DFT results

compound; symmetry; case; theory; remark; result; measured
SnSiC₂; R3m; -; PET-MAD-S 1.6+D3(BJ) (machine-learned potential); without LO-TO splitting; highest zone-center phonon 827 cm-1; -
Al₃PAs₂; P3m1; -; GFN1-xTB (tight binding); without LO-TO splitting; highest zone-center phonon 408 cm-1; -
SnSi₅; P3m1; -; GW (G₀W₀@PBE); -; theoretical band gap 0.53 eV; -
ScPb₂NbO₆; P4/mmm; -; PBE; doubtful: it includes the strain energy of another functional's geometry; formation energy -2.24 eV/atom; -
ZnBi5; P-62m; at 6 GPa; PBEsol; -; volume 25.9 Å³/atom; -
MgBi2TiO6; R-3; +3% biaxial strain in the (0001) plane; GW (G₀W₀@PBE); -; theoretical band gap 3.86 eV; -
HfVN₂; P4/mmm; -; PBEsol; -; "density of states within about 0.2 eV of the Fermi level 0.722 states/eV per atom; mean Fermi velocity 4.298 10⁵ m/s"; -
Pd; Fm-3m; -; rSCAN; -; "elastic constant C44 65.58 GPa; Poisson's ratio (Hill average) 0.395; longitudinal speed of sound in a polycrystal 4.549 km/s; transverse speed of sound in a polycrystal 1.893 km/s; elastic Debye temperature 259.0 K"; C44 = 71.2 GPa (0 K, adiabatic), Poisson's ratio = 0.39 (polycrystal, 295 K), longitudinal speed of sound = 4.68 km/s (polycrystal), transverse speed of sound = 1900 m/s (fcc), Debye temperature = 275 K (from elastic constants, elastic constants extrapolated to 0 K)
W₃Mo₂Si₁₀; Fmmm; shear strain of +3.6% between the [100] and [001] directions; PBEsol; -; "density of states within about 0.4 eV of the Fermi level 0.134 states/eV per atom; energy relative to the unstrained cell 8.086 meV/atom; shear stress 5.460 GPa"; -
ScAuGa; P6₃mc; biaxial ε_∥ = -0.8%, (0001) plane; PBE; -; strain normal to the (0001) plane 0.960 %; -
Re₃P₂S₃; P-62m; -; PBEsol; -; formation energy 0.01 eV/atom; -
tetragonal lead(II) titanate; P4mm; under biaxial strain of +1.5% in the (100) plane, other dimensions fixed; WC; -; theoretical smallest direct gap 2.323 eV; -